NiRhP in P4/nmm, tetragonal was studied in DFT-LDA (remark: doubtful: it includes the strain energy of another functional's geometry), where its enthalpy of formation equals -0.74 eV per atom. Within r²SCAN+SOC, AlGa4N2P3 in R3m, rhombohedral (remark: doubtful: it includes the strain energy of another functional's geometry) is found to have an enthalpy of formation of -0.38 eV per atom. Within r²SCAN+SOC, BaAs2P in C2/m, monoclinic (remark: doubtful: it includes the strain energy of another functional's geometry) is found to have an enthalpy of formation of -0.80 eV per atom. Within hybrid DFT (HSE06), RhCu5 in C2/m (remark: doubtful: it includes the strain energy of another functional's geometry) is found to have an enthalpy of formation of 0.01 eV per atom. Within DFT-LDA, Mg2GaGe in P21/m (remark: doubtful: it includes the strain energy of another functional's geometry) is found to have an enthalpy of formation of -0.19 eV per atom. KAsF6 in C2/m was studied in hybrid DFT (HSE06), where its enthalpy of formation equals -2.54 eV per atom. Within DFT-LDA, ZnNiLa2O6 in R-3, rhombohedral (remark: doubtful: it includes the strain energy of another functional's geometry) is found to have an enthalpy of formation of -2.56 eV per atom. Within DFT (PBEsol), SnRuVTi in F-43m, cubic is found to have an enthalpy of formation of -0.34 eV per atom. Within WC, AlZn2Pd6La3 in P-3m1, trigonal (remark: doubtful: it includes the strain energy of another functional's geometry) is found to have an enthalpy of formation of -0.65 eV per atom. Within hybrid DFT (HSE06), Pd8Cr in I4/mmm, tetragonal (remark: not the ground state; doubtful: it includes the strain energy of another functional's geometry) is found to have an enthalpy of formation of -0.13 eV per atom. Within PET-OMat-S (machine-learned potential), AlFe3 in P63/mmc, hexagonal is found to have an enthalpy of formation of -0.18 eV per atom. When AlFe3 (Fm-3m) is measured, the formation enthalpy is -78 kJ/mol (assessed experimental data). Within DFT-LDA, AlGa3N4 in Cm, monoclinic (remark: doubtful: it includes the strain energy of another functional's geometry) is found to have an enthalpy of formation of -0.95 eV per atom. Within MS-B86bl, SnZrS2Se2 in Pmn21, orthorhombic (remark: doubtful: it includes the strain energy of another functional's geometry) is found to have an enthalpy of formation of -0.81 eV per atom. PbHf2C MAX phase was studied in MACE-MPA-0 (machine-learned potential), where its enthalpy of formation equals -0.68 eV per atom. An isolated sheet of Zr3S2Se4 in C2/m, monoclinic (1 ML) was studied in TM (remark: doubtful: it includes the strain energy of another functional's geometry), where its enthalpy of formation equals -1.44 eV per atom. Within DFT (PBEsol), Sn4AuCo2 in R-3m, rhombohedral is found to have an enthalpy of formation of -0.16 eV per atom. TiBi2 in Fddd was studied in hybrid DFT (HSE06) (remark: doubtful: it includes the strain energy of another functional's geometry), where its enthalpy of formation equals -0.20 eV per atom. Within DFT (PBEsol), SnNi4Ag in F-43m, cubic is found to have an enthalpy of formation of 0.01 eV per atom. ZnAuMg6 in I4/mmm, tetragonal was studied in mBEEF (remark: doubtful: it includes the strain energy of another functional's geometry), where its enthalpy of formation equals -0.22 eV per atom. Within DFT (PBEsol), Y3PSbAs in C2/m, monoclinic is found to have an enthalpy of formation of -1.46 eV per atom. RbAlS2 in C2 was studied in DFT (PBEsol), where its enthalpy of formation equals -1.30 eV per atom. WSc in P4/nmm, tetragonal was studied in MACE-MPA-0 (machine-learned potential), where its enthalpy of formation equals 0.09 eV per atom. Within optB88-vdW, CaIrGa3 in I4mm (remark: doubtful: it includes the strain energy of another functional's geometry) is found to have an enthalpy of formation of -0.49 eV per atom. GaRu2Ni2Y4 in Cm, monoclinic was studied in mBEEF (remark: doubtful: it includes the strain energy of another functional's geometry), where its enthalpy of formation equals -0.50 eV per atom.